At the mBJ level, tetragonal Si2GeSn (space group P-4m2, tetragonal) (-0.5% equibiaxial strain in (001)) shows a calculated electronic band gap of 0.7 eV.
Measurements on unstrained GaAs (F-43m) find a volume of 22.59 Å³/atom (diffraction). According to Tersoff (force field), cubic gallium arsenide (+1.2% equibiaxial strain in (001)) has a cell volume per atom of 23 Å^3/atom.
According to PBE+D3, monoclinic MgZnSe2 (space group Cm, monoclinic) has a formation energy from the elements of -1.0 eV atom⁻¹.
According to DFT (PBEsol), rhombohedral PtCoO2 (space group R-3m, rhombohedral) (biaxially strained by +4.5% in the (0001) plane, cell otherwise fixed) has a mean NN distance of 1.956 Å, a minimum distance from Pt to its nearest neighbors of 2.009 Å and a maximum first-shell Pt–neighbour separation r_max of 2.009 Å.
According to r2SCAN meta-GGA, cubic TaW3 (space group Pm-3m, cubic) (lattice parameters set to TaCo3 values) has a lowest zone-center optical phonon frequency (negative if imaginary) of 205.6 cm⁻¹.
According to DFT (PBEsol), tetragonal K2CaF4 (space group I4/mmm, tetragonal) has a lowest zone-center optical phonon frequency (negative if imaginary) of -50.81 cm⁻¹, a mean electronic dielectric constant ε_∞ of 2.015, a long-wavelength index of refraction (isotropic average) of 1.419 and a birefringence n_∥ − n_⊥ relative to the optic axis of 0.008.
When SnO2 (P42/mnm) is measured, the volume is 11.91 Å³/atom (diffraction). At the DFT (PBEsol) level, rutile tin dioxide (space group P42/mnm, tetragonal) (Pnnm starting model) shows a cell volume per atom of 12 Å^3/atom.
When GaP (F-43m) is measured, the volume is 20.24 Å³/atom (diffraction). At the revPBE level, zinc-blende gallium phosphide (space group F-43m, cubic) shows a cell volume per atom of 22 Å^3/atom.